First-principles data

We ran GGA-PBE on Pd2Ni2SiGe3 (space group Pm) and found that its calculated band gap is 0.00 eV.
We ran GGA-PBEsol on hexagonal GaP and found that its mean electron mass is 0.18 m_e. Experiment gives GaP (F-43m) an electron mass of 0.25 m_e (n-type, cyclotron mass, B along [100], pulsed-field cyclotron resonance).
We ran MACE-MPA-0 (machine-learned potential) on TiNbN2 (space group P3m1) and found that its elastic constant C44 is 55.17 GPa, its Poisson's ratio (Hill average) is 0.385, its longitudinal speed of sound in a polycrystal is 7.276 km/s, its transverse speed of sound in a polycrystal is 3.151 km/s and its elastic Debye temperature is 457.6 K.
We ran GW (G0W0 from PBEsol) on Ca2NH (space group P-3m1) (on the lattice of Ca2NF) and found that its calculated smallest direct gap is 2.622 eV.
When bridgmanite (MgSiO3) (space group Pnma) (+0.75% uniaxial strain along [100]) is calculated with GGA-PBEsol, the longest distance from Si to its first shell of neighbours is 1.805 Å and the mean transverse strain is -0.171 %.
We ran SCAN on LaNi2Si (space group R-3m) and found that its density of states within about 0.2 eV of the Fermi level is 0.593 states/eV per atom and its mean Fermi velocity is 4.684 10⁵ m/s.
We ran GGA-PBEsol on Ta2WGe3 (space group Cmcm) and found that its volume is 17.0 Å³/atom.
We ran rVV10 on Ti₂Si₄C₅ (space group R-3m) and found that its volume is 11.0 Å³/atom.
We ran LAK on Hf₃WSi₂ (space group C2) and found that its density of states within about 0.4 eV of the Fermi level is 0.500 states/eV per atom.
We ran GGA-PBEsol on Hf₃CN₂ (space group P2₁/m) and found that its energy of formation is -1.71 eV/atom.
We ran r²SCAN on Al3Hf2C2N3 (space group Imm2) (remark: doubtful) and found that its hole mass (harmonic mean over directions) is 0.449 m_e.
When Cd2ZnSe3 (space group Imm2) is calculated with HSE06@PBE, the calculated smallest direct gap is 1.608 eV. Measurements on Cd2ZnSe3 (alloy, P63mc) find a band gap of 1.99 eV (295 K, photoluminescence).